DFT results

| compound | space group | system | functional | remark | calculated energy gap [eV] | measured |
|---|---|---|---|---|---|---|
| BaZrO3 (barium zirconium oxide) | I4/mcm, no. 140 | - | HSE06@PBE | - | 5.02 | BaZrO3 (perovskite, Pm-3m): band gap 5.0 eV (powder, optical spectroscopy) |
| CdHg2ZnTe4 (cadmium mercury zinc telluride) | I-4, no. 82 | +0.8% biaxial strain in the (001) plane | CAM-B3LYP | - | 2.90 | - |
| U2Cu4As5 (uranium copper arsenide) | I4/mmm, no. 139 | - | r2SCAN | - | 0.00 | - |
| Sn2CuO3 (tin copper oxide) | Pmmn, no. 59 | - | HSE06+D3(BJ) | - | 0.00 | - |
| hexagonal BaF2 | - | at 16 GPa | r²SCAN+D3(BJ) | - | 6.44 | BaF2 (cubic fluorite, Fm-3m) at ambient pressure: band gap 11.0 eV |
| Pd-Co-Pt-Ni compound PdCo2Pt5Ni2 | P2/m, no. 10 | +1% uniaxial strain along [100] | HSE06 | - | 0.00 | - |
| Ti2Zr2O | P4/mmm | - | r2SCAN | - | 0.00 | - |
| KMnF3 (potassium manganese fluoride) | I4/mcm, no. 140 | +1.5% uniaxial strain along [001] | PBEsol | not the ground state | 1.18 | - |
| Y3AgPd2Si2Ge | Amm2, no. 38 | +2% uniaxial strain along [100] | LAK | - | 0.00 | - |
| body-centered cubic Mo | - | +2.4% uniaxial strain along [001], other dimensions held | AM05 | - | 0.00 | unstrained Mo (Im-3m): band gap 0 eV (a metal, no gap) |
| Ag3NbO4 (silver niobium oxide) | I-42m, no. 121 | - | HSE06 | - | 1.97 | - |
| Mg-Ni-Sn compound MgNi5Sn | P4/mmm, no. 123 | - | HSEsol | - | 0.00 | - |
| Ti-Au compound TiAu4 | I4/m, no. 87 | -3% uniaxial strain along [110] | HSE12 | - | 0.00 | - |
| Cr-Pd-Ni compound CrPdNi6 | P4/mmm, no. 123 | - | PBEsol+DMFT | - | 0.00 | - |
| TiMo3S6Te2 | P3m1, no. 156 | +1.6% biaxial strain in the (0001) plane | r2SCAN | - | 0.00 | - |
| GaAlN2 (gallium aluminum nitride) | P3m1, no. 156 | P3m1 order with 50% unlike pairs | PBEsol | - | 2.84 | - |
| KTlC2O6 | R-3, no. 148 | - | MN15 | - | 5.46 | - |
| AgAlO2 (silver aluminum oxide) | R3m, no. 160 | - | LDA | - | 0.00 | AgAlO2 (orthorhombic β, Pna21): band gap 2.95 eV |
| RbCdBiBr6 (rubidium cadmium bismuth bromide) | P312, no. 149 | - | r2SCAN | - | 3.91 | - |
| YO2 (yttrium oxide) | P42/mnm, no. 136 | - | HSE12s | - | 0.00 | - |
| Ag-Cu-Ni-Sn compound Ag3Cu2NiSn2 | R3m, no. 160 | - | rSCAN | - | 0.00 | - |
| MnAl | Pm-3m | spins tetrahedral | r2SCAN | - | 0.00 | - |
| C6H6In2F2O4 | P-1, no. 2 | at 1 GPa | mTASK | - | 4.41 | - |
| Li2UO4 (lithium uranium oxide) | I4/mmm, no. 139 | - | r2SCAN | - | 2.34 | - |
| alpha-MnSO4 | - | -1.2% biaxial strain in the (001) plane | PBEsol | - | 1.25 | - |
| Ni-Co-Cu-In compound Ni2CoCuIn2 | P3m1, no. 156 | - | PBEsol+DMFT | - | 0.00 | - |
| AgPAsN | I212121, no. 24 | - | PBEsol | - | 0.00 | - |
| Au-Sn compound Au6Sn5 | C2/c, no. 15 | -0.75% biaxial strain in the (001) plane | HSE06 | - | 0.00 | - |
| Co2S (cobalt sulfide) | Cmcm, no. 63 | at 4 GPa | PBEsol+DMFT | - | 0.00 | - |
| Zr-Os-Ru compound Zr8OsRu | P-1, no. 2 | +1.6% uniaxial strain along [001], other dimensions held | HSE06 | - | 0.00 | - |
| U-Os-Ga compound UOsGa5 | P4/mmm, no. 123 | +1% biaxial strain in the (100) plane | PBEsol | - | 0.00 | - |
| Li-Cu compound Li4Cu3 | I4/mmm, no. 139 | - | HSE12s | - | 0.00 | - |